Calculated properties

| compound | space group | case | functional | remark | result | experiment |
|---|---|---|---|---|---|---|
| cubic SrHfO3 | Pm-3m | - | SevenNet-0 (machine-learned potential) | - | average volume per atom 14.2 Å³/atom | - |
| NaTlNiO2 | P21/c | - | PBE+U | - | average volume per atom 15.0 Å³/atom | - |
| As4SeO | Pc | - | rev-vdW-DF2 | - | minimum distance from O to its nearest neighbors 1.726 angstrom; maximum first-shell bond length around oxygen 1.726 angstrom | - |
| alpha-LiBO2 | - | - | DFT (PBEsol) | - | electron effective mass m* 0.63 m_0 | - |
| WSSe | P-6m2 | - | vdW-DF-cx | - | electron effective mass m* 0.44 m_0 | - |
| PbGeO2S2 | Cmmm | - | MACE-MPA-0 (machine-learned potential) | - | formation energy -0.56 eV/atom | - |
| chalcopyrite LiInTe2 | I-42d | - | DFT (PBEsol) | - | C33 41.12 GPa; C44 15.30 GPa; Poisson's ratio (Voigt–Reuss–Hill average) 0.327; isotropic aggregate VP 2.912 km/s; polycrystalline shear wave velocity 1.477 km/s; Debye temperature from elastic constants 154.2 K | - |
| Sr2InTaO6 | C2/m | - | DFT (PBE) | - | theoretical VBM–CBM gap 3.83 eV | Sr2InTaO6 (P21/c): band gap = 3.84 eV (powder, diffuse reflectance) |
| HfSnO4 | Cmmm | +1.6% biaxial strain in the (100) plane, other dimensions held | DFT-LDA | - | theoretical VBM–CBM gap 2.26 eV | - |
| InGaAl2Se6 | R3 | - | DFT (PBE) | - | mass density 5.198 g/cm3; average nearest-neighbor distance ⟨dNN⟩ 2.559 angstrom; length of lattice vector a 6.625 angstrom; unit-cell edge length c 17.96 angstrom; mean first-shell distance at the Se site 2.628 angstrom | - |
| GeSc2SeTe3 | Imm2 | uniaxially strained by +1.5% along [001] | DFT (PBEsol) | - | strain energy 1.535 meV/atom; uniaxial stress (tension positive) 1.224 GPa | - |
| CdRuP2 | R3m | - | PET-OMat-S (machine-learned potential) | without LO-TO splitting | highest optical phonon frequency at Γ 395 cm^-1 | - |
| TaMoRu2Co2 | Imm2 | - | DFT (PBEsol) | doubtful | largest local magnetic moment (spin contribution) 0.302 Bohr magnetons | - |
| Ba2ZrTiO6 | Fm-3m | +1.6% equibiaxial strain in (110), other strain components zero | DFT (PBEsol) | without LO-TO splitting | highest optical phonon frequency at Γ 742 cm^-1 | - |
| Tl4C2Ge | R3m | - | rev-vdW-DF2 | - | average volume per atom 23.1 Å³/atom | - |
| KLiNb2O6 | R3m | under biaxial strain of -1.6% in the (0001) plane | DFT (PBE) | - | electron effective mass m* 1.82 m_0 | - |